First-principles data

| compound | space group | case | experiment | method | remark | electron affinity χ [eV] |
|---|---|---|---|---|---|---|
| M'-type yttrium orthotantalate | - | (010) surface plane, 16.6 Å thick film | - | r2SCAN+D3(BJ) | - | 3.22 |
| CdMnBr4 | - | sheet | - | PBE | - | 4.27 |
| Cd2SeTe | P3m1 | (11-20) surface, 11.0 Å film | - | r2SCAN+D3(BJ) | - | 3.87 |
| In4GaSb5 | Imm2 | (100) surface, 9.1 Å film | - | PW91 | - | 3.68 |
| Na2CdSnSe4 | C2/m, No. 12 | (010) surface plane, 8.0 Å thick film | - | revPBE | - | 3.75 |
| rock salt rubidium hydride | - | (110) surface plane, 12.6 Å thick film | - | HSE06@PBE | - | 0.76 |
| InTe (indium(II) telluride) | R3m, No. 160 | 2D sheet, 1L | - | PBE+D3(BJ) | - | 3.86 |
| orthorhombic stannous selenide | Pnma, No. 62 | 2D sheet, number of layers: 4 | SnSe (orthorhombic (GeS-type, Pnma)): electron affinity 4.03 eV ((100) face, photoemission plus optical absorption) | LDA | - | 4.07 |
| GeSi2N4 | P2_1/m, No. 11 | (010) surface plane, 4.4 Å thick film | - | PBEsol | - | 5.31 |
| InGaS2 | P-3m1, No. 164 | 2D sheet, 1L | - | PBE+D3(BJ) | doubtful | 4.54 |
| Bi2O2Se | I4/mmm | (101) surface, 7.4 Å film | - | PBEsol | - | 3.07 |
| InGa2N3 | Cmc2_1, No. 36 | (100) surface plane, 10.0 Å thick film | - | HSE06@PBE | - | 4.68 |
| In2GaP2Sb | P3m1, No. 156 | (11-20) surface plane, 8.5 Å thick film | - | r²SCAN | - | 3.89 |
| geikielite (magnesium titanium trioxide) | - | (0001) surface plane, 4.6 Å thick film | - | HSEsol | - | 0.97 |
| Ga2AlN3 | Imm2, No. 44 | (010) surface plane, 18.9 Å thick film | - | HSE06@PBE | - | 3.32 |
| Al2GaAs3 | I-4m2 | (100) surface, 6.0 Å film | - | TPSS | - | 4.98 |
| GdCl3 (gadolinium trichloride) | P6_3/m, No. 176 | (0001) surface plane, 4.1 Å thick film | - | PBE | - | 5.60 |
| GeSb2S2Te2 | R3m, No. 160 | 2D sheet, 1L | - | rev-vdW-DF2 | doubtful | 5.18 |
| 2H-copper(I) gallium oxide | P6_3/mmc, No. 194 | (10-10) surface plane, 7.6 Å thick film | - | PBEsol | - | 4.21 |
| CsCNO | Pnma, No. 62 | (100) surface plane, 11.7 Å thick film | - | PBE+D4 | - | 1.32 |
| MoSSe | Cm, No. 8 | 2D sheet, number of layers: 2 | - | LDA | doubtful | 4.04 |
| Zn2SSe | P3m1, No. 156 | (11-20) surface plane, 7.9 Å thick film | - | HSE06@PBE | - | 3.42 |
| α-anhydrous cadmium sulfate | Pmn2_1, No. 31 | (100) surface plane, 9.9 Å thick film | - | PBE+D3 | - | 4.82 |
| Mg2Zn3S5 | R3m, No. 160 | (11-20) surface plane, 3.9 Å thick film | - | PBEsol | - | 3.22 |
| InGaSe2 | R3m, No. 160 | 2D sheet, number of layers: 2 | - | LDA | doubtful | 5.05 |
| Pb2SSe | P4/nmm, No. 129 | (100) surface plane, 6.4 Å thick film | - | TPSS | - | 3.74 |
| YIn2Cu3O6 | C2/m, No. 12 | (010) surface plane, 10.1 Å thick film | - | PBE | - | 3.83 |
| GeSiN2O | P2_1, No. 4 | (001) surface plane, 9.6 Å thick film | - | PBEsol | - | 3.84 |
| EuMg2Bi2 | P-3m1, No. 164 | (0001) surface plane, 7.6 Å thick film | - | r2SCAN+D4 | - | 2.92 |
| LaSi2TaO8 | I-4m2, No. 119 | (100) surface plane, 3.4 Å thick film | - | PBE | - | 5.00 |
| 2-MnP4 | P-1 | (001) surface, 9.8 Å film | - | PBE | doubtful | 4.93 |
| Sc2InN3 | Immm | (010) surface, 4.5 Å film | - | PBE | - | 2.41 |